First-principles data

* hexagonal gallium nitride: LDA elastic modulus C33 403.3 GPa, elastic modulus C44 90.61 GPa, Poisson's ratio (Voigt–Reuss–Hill average) 0.288, empirical Vickers hardness estimate 16.00 GPa, polycrystalline P-wave velocity 7.678 km/s, speed of sound (shear waves, polycrystal) 4.186 km/s [expt.: C33 398 GPa (wurtzite), C44 105 GPa (single crystal, 300 K), Poisson's ratio 0.255 (isotropic average of measured elastic constants), nanoindentation hardness 15.5 GPa (wurtzite, 300 K), longitudinal speed of sound 7.8 km/s (from the single-crystal elastic constants), transverse speed of sound 4.444 km/s (single crystal, average of measured single-crystal elastic constants)]
* Ca3GeN in Pm-3m: GGA-PBE direction-averaged ωp 2.798 eV, ρ × λ (directional average) 19.19 10⁻¹⁶ Ω m², Poisson's ratio (Voigt–Reuss–Hill average) 0.223, polycrystalline P-wave velocity 5.880 km/s, speed of sound (shear waves, polycrystal) 3.509 km/s, elastic Debye temperature θD 410.0 K
* TiSTe, free-standing 2D crystal, +3% uniaxial strain along a shortest lattice vector: r²SCAN mean distance to the closest neighbouring atom 2.528 Å, thickness between the outermost atoms 3.028 Å, shortest S nearest-neighbour distance 2.398 Å, first-shell S bond distance (max.) 2.421 Å, in-plane transverse strain -0.728 %
* PdCu₃As₂ in No. 115: MACE-MPA-0 (machine-learned potential) E_form -0.07 eV per atom
* ordered Ga₂Sn₀.₅Si₀.₅O₅ in No. 38: PBE+D3(BJ) (remark: doubtful: it includes the strain energy of another functional's geometry) E_form -1.90 eV per atom
* HfCo₂PdSi₄ in No. 6, -1.5% biaxial strain in the (010) plane: r²SCAN mean density of states in a window of roughly ±0.2 eV centred on EF 0.417 states/eV per atom, E_strain 4.865 meV per atom, half-trace of the in-plane stress tensor (compression negative) -3.510 GPa
* ordered In₀.₂₅Ga₀.₅Al₀.₂₅Sb in No. 160: SevenNet-0 (machine-learned potential) elastic modulus C44 13.67 GPa, Poisson's ratio (Voigt–Reuss–Hill average) 0.344, empirical Vickers hardness estimate 2.161 GPa, polycrystalline P-wave velocity 3.455 km/s, speed of sound (shear waves, polycrystal) 1.687 km/s, elastic Debye temperature θD 178.2 K
* MgMo4Al in C2/m, -2.4% biaxial strain in the (001) plane: GGA-PBE mean density of states in a window of roughly ±0.2 eV centred on EF 0.789 states/eV per atom
* Ca₂BiCl in No. 156: WC electron band mass 0.24 m0
* SrSc2HfO6 in R32: GGA-PBEsol E_form -3.29 eV per atom
* ordered W₀.₅Mo₀.₅O₃ in No. 25: MS2 (remark: doubtful) orientationally averaged effective hole mass (harmonic average) 1.642 m0
* RuIr₂VO₈ in No. 35, on the lattice of RuIr2NbO8: GGA-PBEsol mean density of states in a window of roughly ±0.4 eV centred on EF 0.555 states/eV per atom, spin polarisation in the vicinity of the Fermi level 16.55 %, largest on-site spin moment 0.617 Bohr magnetons
* ordered Li₃OCl₀.₅I₀.₅ in No. 123: MACE-MPA-0 (machine-learned potential) atomic volume 13.4 Å^3/atom
* B2 RuGa in Pm-3m: GGA-PBE E_form -0.26 eV per atom [expt.: formation enthalpy -70.8 kJ/mol (give or take 0.024, by direct synthesis calorimetry)]
* HfTaCSi in No. 160: PET-OMat-S (machine-learned potential) atomic volume 14.8 Å^3/atom
* Mg₂ScTaO₆ in No. 25: LDA (remark: doubtful: it relaxed to a cell whose proportions differ from the given one's by over 8%) electron band mass 0.41 m0
* ordered Mg₀.₅Cd₀.₅S₀.₅Se₀.₅ in No. 160: HSE06@PBE calculated bandgap 2.61 eV
* TiPdGe in No. 189: r²SCAN mean density of states in a window of roughly ±0.2 eV centred on EF 0.446 states/eV per atom
* CuGaCl₄ in No. 65, at 8 GPa: MS2 electron band mass 0.33 m0
* Sc₄In₃N₇ in No. 166, R-3m order with 14% unlike pairs: PET-OMAD-S (machine-learned potential) total energy with respect to the R3m-ordered phase -8.312 meV per atom
* GdPd₂Ge in No. 62: PBE+U E_form -0.87 eV per atom
* ordered Hf₀.₅Zr₀.₅O₂ in No. 115, -1.5% biaxial strain in the (001) plane: r²SCAN (remark: without LO-TO splitting) top zone-centre optical mode 699 1/cm
* Ni₂InSb in No. 31, -4.5% uniaxial strain along [001]: GGA-PBEsol calculated bandgap 0.00 eV
* chalcopyrite cadmium silicon phosphide, on the lattice of CdSiAs2: PET-OMAD-S+D3(BJ) (machine-learned potential) (remark: without LO-TO splitting) top zone-centre optical mode 409 1/cm
* Al5Sb4Bi in R3m: GGA-PBEsol atomic volume 29.8 Å^3/atom
* ordered Ga₀.₅Al₀.₅As in No. 31, on the lattice of GaAlP2: GGA-PBE elastic Debye temperature θD 354.1 K
* ordered Mg₀.₇₅Cd₀.₂₅O in No. 12: vdW-DF-C09 calculated bandgap 2.19 eV
* W₂CuAl₅ in No. 123, +1.6% uniaxial strain along [100]: r²SCAN atomic volume 14.5 Å^3/atom
* Mn₂AuIn in No. 123, -2% biaxial strain in the (110) plane: GGA-PBE a-axis length 3.403 Å, length of lattice vector c 5.802 Å, density ρ 10.43 g/cm3, mean distance to the closest neighbouring atom 2.735 Å, shortest In nearest-neighbour distance 2.833 Å, first-shell In bond distance (max.) 2.901 Å
* Au₃Ag₃In₂ in No. 187: PET-OMat-S (machine-learned potential) bulk modulus B 89 GPa
* Ti6VC2N5 in R3m, +1% biaxial strain in the (0001) plane: PET-OMat-S (machine-learned potential) atomic volume 9.8 Å^3/atom
* Ba2FeNbO6 in P4/mmm: LDA (VWN) (remark: not the ground state) mean density of states in a window of roughly ±0.2 eV centred on EF 0.269 states/eV per atom, spin polarisation in the vicinity of the Fermi level -42.44 %, largest on-site spin moment 3.253 Bohr magnetons